Calculated properties

Tl₄OF₂ (C2/m) by r2SCAN+rVV10 => calculated electronic band gap 1.18 eV
CsMoO₆As (Fddd) by PBE0 => calculated electronic band gap 5.06 eV
α-ZrNCl (Pmmn) by HSE06 => calculated electronic band gap 2.91 eV; vs measured: ZrNCl (R-3m): band gap = 2.5 eV
ZnSb₂ (P4₂/ncm) by HSE06 => calculated electronic band gap 0.00 eV
B₄SeS₃ (R3̄m) by r2SCAN+rVV10 => calculated electronic band gap 2.15 eV
LuIO₅H₂ (P1) by r2SCAN+rVV10 => calculated electronic band gap 3.76 eV
LuIn2F9 (C2/c) by r2SCAN => calculated electronic band gap 5.18 eV
LuRh3 (Pm-3m) by r2SCAN => calculated electronic band gap 0.00 eV
LiRbP (I4/mmm) by HSE06 => calculated electronic band gap 0.42 eV
SbAsO3 (P21) by HSE06 => calculated electronic band gap 4.29 eV
ZrScN₂ (P4/mmm) by PBEsol => calculated electronic band gap 0.00 eV
Cs2BrCl5 (R-3m) by evGW0 => calculated electronic band gap 5.63 eV
PbICl (C2/m) by HSE06 => calculated electronic band gap 2.86 eV
ScCl₂ (Pm), without spin polarization by r2SCAN => calculated electronic band gap 0.00 eV
LiMg2 (I4/mmm) by r2SCAN => calculated electronic band gap 0.00 eV
AuCa₃Na₂Sb₃ (Imm2) by HSE06 => calculated electronic band gap 1.71 eV